Calculated properties

PET-OMAD-S (machine-learned potential) predicts that monoclinic SnGeTe2 (Pm) has a volume of 28.9 Å³/atom. GFN1-xTB (tight binding) gives monoclinic Ga2Al2As3P (Pm) a volume of 22.5 Å³/atom. MACE-MPA-0+D3(BJ) (machine-learned potential) gives monoclinic Bi3AsSe6 (Cm) a volume of 27.0 Å³/atom. PET-OMAD-S (machine-learned potential) predicts that tetragonal Ti2Nb2C3N (I4/mmm) has a volume of 10.4 Å³/atom. r2SCAN+D3(BJ) predicts that rhombohedral AlGaN2 (R-3m) has a volume of 8.7 Å³/atom. PET-OMat-S (machine-learned potential) predicts that tetragonal In5P4Sb (I-4m2) has a volume of 28.3 Å³/atom. PET-OMat-S (machine-learned potential) predicts that rhombohedral HfNbCN (R3m) has a volume of 11.7 Å³/atom. Experiment gives In2S3 (R-3c) a volume of 21.83 Å³/atom (diffraction). PET-MAD-S 1.6+D3(BJ) (machine-learned potential) predicts that ε-In2S3 has a volume of 21.9 Å³/atom. PBEsol predicts that GeWO5 (Pmma) has a volume of 12.1 Å³/atom. SevenNet-l3i5 (machine-learned potential) predicts that monoclinic TaNbP2 (Cm) has a volume of 16.0 Å³/atom. PBE gives LiCa2Ag3 (P-3m1) a volume of 23.5 Å³/atom. Experiment gives ZnGeN2 (Pna21) a volume of 11.40 Å³/atom (diffraction). SevenNet-0 (machine-learned potential) gives ZnGeN2 (R3m) a volume of 11.9 Å³/atom.